{"compound": "rhombohedral Sr2NaO2I", "space_group": "R-3m, no. 166", "method": "evGW@r2SCAN", "theoretical band gap [eV]": 3.84}
{"compound": "Ta2NbWCo8", "space_group": "P-4m2", "method": "AM05", "theoretical band gap [eV]": 0.00}
{"compound": "orthorhombic germanium selenide", "method": "DFT-HSE06", "theoretical band gap [eV]": 1.40, "experiment": "band gap 1.0 eV (single crystal, optical absorption)"}
{"compound": "Pd4NiCuSn2", "space_group": "Pmmm", "system": "+1.5% shear strain between [010] and [001]", "method": "optB88-vdW", "theoretical band gap [eV]": 0.00}
{"compound": "C12H10CuN12", "space_group": "P-1", "system": "-0.75% biaxial strain in the (001) plane", "method": "r2SCAN+D3(BJ)", "theoretical band gap [eV]": 1.86}
{"compound": "GeS2", "space_group": "P42/nmc", "method": "GLLB-SC", "theoretical band gap [eV]": 2.42, "experiment": "GeS2 (amorphous, glass): optical gap 3.2 eV (approximate)"}
{"compound": "cubic carbon dioxide", "space_group": "Pa-3, no. 205", "system": "P = 1.5 GPa", "method": "PBEsol+D3(BJ)", "theoretical band gap [eV]": 6.89}
{"compound": "monoclinic Te4As3PSe2", "space_group": "Cm, no. 8", "system": "cell parameters taken from Te4As3PS2", "method": "MN12-SX", "theoretical band gap [eV]": 0.73}
{"compound": "monoclinic CdHg3Mg4S2Se6", "space_group": "Cm, no. 8", "method": "GW (G₀W₀@r2SCAN)", "theoretical band gap [eV]": 1.10}
{"compound": "orthorhombic MgZn3STe3", "space_group": "Amm2, no. 38", "method": "DFT-HSE06", "theoretical band gap [eV]": 1.41}
{"compound": "monoclinic CH7N7O4", "space_group": "Pc, no. 7", "system": "-0.75% equibiaxial strain in (001)", "method": "B3LYP", "theoretical band gap [eV]": 4.04}
{"compound": "monoclinic niobium pentoxide", "space_group": "C2/m, no. 12", "method": "DFT-HSE06", "remark": "doubtful: a label or description may not fit the structure that was computed", "theoretical band gap [eV]": 4.13, "experiment": "Nb2O5 (orthorhombic, Pbam): band gap 3.5 eV"}
{"compound": "trigonal C6H10O3", "space_group": "P32, no. 145", "system": "P = 8 GPa", "method": "DD-r2SCANH", "theoretical band gap [eV]": 8.10}
{"compound": "orthorhombic FeCo3Pd3", "space_group": "Imm2, no. 44", "method": "v2-sregTM", "theoretical band gap [eV]": 0.00}
{"compound": "hexagonal CeCuPb", "space_group": "P63/mmc, no. 194", "method": "DFT-HSE06", "theoretical band gap [eV]": 0.00}
{"compound": "CuGaSnSe4", "space_group": "I-4", "method": "GW (G₀W₀@HSE06)", "theoretical band gap [eV]": 1.71, "experiment": "CuGaSnSe4 (tetragonal): band gap 1.42 eV"}
{"compound": "tetragonal Al2GeSe", "space_group": "I-42d, no. 122", "system": "biaxially strained by -2.4% in the (001) plane, cell otherwise fixed", "method": "DD-r2SCANH", "theoretical band gap [eV]": 1.77}
{"compound": "orthorhombic Mo3Pt3Co2", "space_group": "Pmm2, no. 25", "system": "cell parameters taken from Mo3Ru3Co2", "method": "optPBE-vdW", "theoretical band gap [eV]": 0.00}
{"compound": "cubic PdAl2", "space_group": "Fm-3m, no. 225", "system": "-0.5% equibiaxial strain in (110)", "method": "r2SCAN-L", "theoretical band gap [eV]": 0.00}
{"compound": "monoclinic FePt2Ni", "space_group": "P2/m, no. 10", "method": "AM05", "theoretical band gap [eV]": 0.00}
{"compound": "Cu3SbS4", "space_group": "P-43m", "system": "-3% biaxial strain in the (110) plane", "method": "DFT-r2SCAN", "theoretical band gap [eV]": 0.00, "experiment": "unstrained Cu3SbS4 (famatinite, I-42m): band gap 0.74 eV (298 K)"}
{"compound": "Ca2Pd6Ga", "space_group": "C2/m", "system": "+2% uniaxial strain along [100]", "method": "HISS", "theoretical band gap [eV]": 0.00}
{"compound": "monoclinic TaNbWS6", "space_group": "Cm, no. 8", "method": "r2SCAN+D3(BJ)", "theoretical band gap [eV]": 0.00}
{"compound": "NaCl-type scandium bismuthide", "method": "DFT-r2SCAN", "theoretical band gap [eV]": 0.00}
{"compound": "monoclinic Co7Sn3", "space_group": "C2/m, no. 12", "method": "PBEsol+DMFT", "theoretical band gap [eV]": 0.00}
{"compound": "orthorhombic Ga5PAs3Sb", "space_group": "Imm2, no. 44", "method": "DFT-HSE06", "theoretical band gap [eV]": 1.08}
{"compound": "cubic VWMnGe", "space_group": "F-43m, no. 216", "method": "DFT-HSE06", "remark": "not the ground state; doubtful", "theoretical band gap [eV]": 0.00}
{"compound": "CoPdAu2Sn4", "space_group": "C2/m", "method": "DFT-r2SCAN", "theoretical band gap [eV]": 0.00}
{"compound": "trigonal In5AlN3As3", "space_group": "P3m1, no. 156", "system": "[0001]–[11-20] shear strain: +1.5%", "method": "DFT-PBEsol", "theoretical band gap [eV]": 0.00}
{"compound": "Cs2RbLaF6", "space_group": "Fm-3m", "method": "mBJ", "theoretical band gap [eV]": 6.83}
{"compound": "triclinic C16H22Se8", "space_group": "P-1, no. 2", "method": "r2SCAN+D3(BJ)", "theoretical band gap [eV]": 0.61}
{"compound": "chalcopyrite copper gallium sulfide", "method": "SCAN0", "theoretical band gap [eV]": 3.08, "experiment": "band gap 2.4 eV (chalcopyrite, 300 K)"}